DFT results

Crystal  Symmetry  System  Method  Remark  Result  expt.
ZnSiO3  Ibam  +1% uniaxial strain along [001]  PET-OMat-S (machine-learned potential)  -  volume per atom 14.4 A^3/atom  unstrained ZnSiO3 (C2/c): volume = 11.05 Å³/atom (diffraction)
hcp Co  -  ε_[1-100] = -1.6%, uniaxial  MEAM (force field)  -  volume per atom 11.0 A^3/atom  unstrained Co (P63/mmc): volume = 11.08 Å³/atom (diffraction)
HfMoSn2S8  C2/m  -  PBEsol  -  density of states within about 0.4 eV of the Fermi energy 0.449 states/eV per atom  -
NaLaRu2O6  P4/mmm  -  SevenNet-l3i5 (machine-learned potential)  -  bulk elastic modulus 169 GPa  -
RaCrS2  P4/nmm  in the ferromagnetic phase  r2SCAN  -  unit-cell parameter a 4.678 Å; lattice parameter c 9.313 Å; mass density 5.577 g/cm³; average nearest-neighbor distance 2.643 Å  -
CsBrF6  R-3m  ε_[0001] = -3%, uniaxial  DD-PBE0  -  calculated energy gap 7.61 eV  -
Cd5HgS3TeSe2  Cm  ε_biax = -2.4% in the (001) plane  r2SCAN  -  elastic strain energy 7.128 meV/atom; average in-plane normal stress (+ tensile, − compressive) -1.606 GPa  -
L12 NbCo3  -  -  PBEsol  -  density of states within about 0.2 eV of the Fermi energy 0.937 states/eV per atom; Fermi-surface average of vF 2.697 10⁵ m/s  -
Ga5AlAs4Sb2  P3m1  ε_biax = -2.4% in the (0001) plane  r2SCAN  doubtful: the gap is so narrow that the bands may be crossed or inverted  calculated energy gap 0.13 eV  -
CoPdAu2In  P3m1  +1% uniaxial strain along [0001]  PET-OMat-S (machine-learned potential)  -  volume per atom 18.7 A^3/atom  -
CdAs2  I4122  +2% biaxial strain in the (110) plane  WC  -  elastic strain energy 6.250 meV/atom; average in-plane normal stress (+ tensile, − compressive) 1.902 GPa  -
Ir8Si  I4/mmm  -  HSEsol  -  calculated energy gap 0.00 eV  -